First-principles data

tetragonal SnIr4B4 in P4_2/n
functional: r²SCAN
computed band gap: 0.00 eV

tetragonal ordered CsI0.5Br0.5 in P4/mmm
functional: HSE
computed band gap: 4.92 eV

monoclinic Pb2CaO5 in C2/c
functional: HSE
computed band gap: 1.69 eV

triclinic VHgO3 in P-1
functional: HSE
computed band gap: 2.74 eV

rhombohedral OsBaO5 in R32
functional: HSE
computed band gap: 3.17 eV

rhombohedral scandium sesquisulfide (Sc2S3) in R-3c
functional: HSE
computed band gap: 2.59 eV
measured: Sc2S3 (Fddd): band gap 2.8 eV

cubic NbBiBa2O6 in Fm-3m
functional: HSE
computed band gap: 3.25 eV
measured: NbBiBa2O6 (double perovskite, R-3): band gap 2.8 eV (film, 300 K, UV-vis-NIR absorption)

monoclinic Ag2Si2O5 in Pc, start: r²SCAN
functional: GW (G0W0 from r2SCAN)
computed band gap: 3.59 eV